Simulation summary

Calculations on Pd3Co3Fe (Imm2, orthorhombic) (at 8 GPa) with DFT (PBEsol) yield a distance from cobalt to the furthest atom in its first coordination sphere of 2.837 Å and a volume strain εV of -3.430 %.
With r²SCAN-L, we obtain for AlAg3S4 (Pmm2, orthorhombic) (remark: doubtful: it includes the strain energy of another functional's geometry) an energy relative to the ordered I-42m structure of 16.99 meV/atom.
Calculations on AuCo7 (Fm-3m, cubic) with r2SCAN meta-GGA yield a V/N of 11.8 Å³/atom.
Calculations on Sr2SeI2 (P-3m1, trigonal) with r²SCAN+rVV10 yield a formation enthalpy of -2.25 eV per atom.
Calculations on VRb2Br5 (I4mm, tetragonal) with r2SCAN meta-GGA yield a V/N of 36.6 Å³/atom.
Calculations on HgAu2SiSeTe3 (P1, triclinic) with EV93 yield a calculated band gap of 0.37 eV.
With HLE17, we obtain for Ba2In2O5 (Ima2) (+1% biaxial strain in the (001) plane) a CBM effective mass of 0.30 m_0.
Calculations on Fe5Si (P4/mmm) with PET-OMat-S (machine-learned potential) yield an elastic stiffness c44 of 115.9 GPa and a VRH Poisson's ratio of 0.256.
Calculations on MnBaSb2 (P4/nmm, tetragonal) (on the lattice of SrMnSb2) with r2SCAN meta-GGA yield a calculated band gap of 0.00 eV.
Calculations on Hf3AuN (Pm-3m) with PET-OMat-S (machine-learned potential) yield a G_VRH of 74.94 GPa, a polycrystalline Young's modulus (Hill) of 196.2 GPa, an elastic stiffness c11 of 300.1 GPa, an elastic stiffness c12 of 106.8 GPa, an elastic stiffness c44 of 63.16 GPa and a VRH Poisson's ratio of 0.309.
With rSCAN, we obtain for TiSi2O6 (C2) (+3.6% uniaxial strain along [010], other dimensions held) a hole effective mass (harmonic mean over directions) of 2.808 m_0.
Calculations on Zn5RuSc (P4/mmm, tetragonal) (+2.4% biaxial strain in the (001) plane) with MN12-SX yield a density of states N(E) averaged over approximately EF ± 0.2 eV of 0.433 states/eV per atom.
With vdW-DF2, we obtain for FrCu3S2 (P-3m1) (remark: doubtful: it relaxed to a cell whose proportions differ from the given one's by over 8%) a hole effective mass (harmonic mean over directions) of 1.013 m_0, a G_VRH of 6.10 GPa, a polycrystalline Young's modulus (Hill) of 16.05 GPa, an elastic stiffness c11 of 24.58 GPa and an elastic stiffness c12 of 8.61 GPa.
Calculations on ordered Ge1.25Si1.75C (Pm, monoclinic) (+2% uniaxial strain along [001]) with DFT (PBEsol) yield a V/N of 15.6 Å³/atom.
Calculations on GaNb6Ge (Pm-3, cubic) with AM05 yield a calculated band gap of 0.00 eV.
With DFT-LDA, we obtain for alpha-molybdenum(IV) telluride a hole effective mass (harmonic mean over directions) of 1.547 m_0.
Calculations on Pt3Ta (Pmmn, orthorhombic) with PBEsol+SOC yield a density of states N(E) averaged over approximately EF ± 0.4 eV of 0.535 states/eV per atom.
With PBEsol+SOC, we obtain for C18H19Cl2FeN6O3S2 (Cc, monoclinic) a highest spin moment of any atom of 0.875 Bohr magnetons and a maximum absolute site-resolved orbital moment m_orb of 0.114 Bohr magnetons.
Calculations on Cr3Fe (Pm-3n) with MEAM (force field) yield a lowest q = 0 optical phonon frequency ν_opt (minus sign if imaginary) of 132.4 cm-1.
Calculations on Cd7S3Te4 (R3m, rhombohedral) with SevenNet-0 (machine-learned potential) yield a bulk modulus of 38 GPa.
With r²SCAN+D3(BJ), we obtain for MgSn3O4 (I4mm) (+2.4% shear strain between [110] and [001]) a nearest-neighbor distance averaged over all atoms of 2.120 Å, a shortest center-to-vertex distance in the Sn coordination polyhedron of 2.180 Å and a distance from tin to the furthest atom in its first coordination sphere of 2.275 Å.
With PBEsol+D3(BJ), we obtain for Cd2CaP2 (P-3m1, trigonal) a V/N of 20.9 Å³/atom. Experimentally, it has a volume of 22.28 Å³/atom (diffraction).
Calculations on Pd6CoFe (P4/mmm, tetragonal) (at 10 GPa) with DFT (PBEsol) yield a volume strain εV of -4.338 %.
With r2SCAN meta-GGA, we obtain for scheelite SrWO4 (I41/a) (-3% uniaxial strain along [110]) a calculated minimum direct energy gap of 4.806 eV.
With optB88-vdW, we obtain for Ti2ZrC3 (Immm, orthorhombic) (+3.6% shear strain between [100] and [001]) a density of states N(E) averaged over approximately EF ± 0.2 eV of 0.152 states/eV per atom.
With r2SCAN meta-GGA, we obtain for ordered TlBr0.8I0.2 (C2/m, monoclinic) (+1.5% biaxial strain in the (001) plane) a CBM effective mass of 0.34 m_0.
Calculations on Pd5SnTe2 (I4/mmm) with OFR2 (remark: doubtful: it includes the strain energy of another functional's geometry) yield a formation enthalpy of -0.44 eV per atom.
With r2SCAN meta-GGA, we obtain for TaNiB (Cmcm) (at 4 GPa) a distance from boron to the furthest atom in its first coordination sphere of 1.783 Å and a volume strain εV of -1.415 %.
Calculations on InCrFBrCl (Pmm2) (spins ferromagnetic) with r2SCAN meta-GGA yield a lattice parameter along the a axis of 3.959 Å, a b lattice parameter of 5.332 Å, a c-axis length of 10.57 Å, a mass density of 4.485 g/cm3 and a nearest-neighbor distance averaged over all atoms of 2.488 Å.
Calculations on MgCd5ZnTe7 (R3m) (-2% uniaxial strain along [11-20]) with DFT (PBEsol) yield a hole effective mass (harmonic mean over directions) of 0.188 m_0, an energy relative to the unstrained structure of 1.859 meV/atom and a longitudinal stress in uniaxial tension (+) or compression (−) of -0.845 GPa.
With DFT (PBEsol), we obtain for Ba2InBi5 (I4mm) (remark: without LO-TO splitting) a maximum zone-center phonon frequency (no LO-TO splitting) of 117 cm-1.
Calculations on Mg3Be3Se5Te (P3m1) with DFT (PBEsol) yield a Debye temperature derived from elastic moduli of 282.7 K.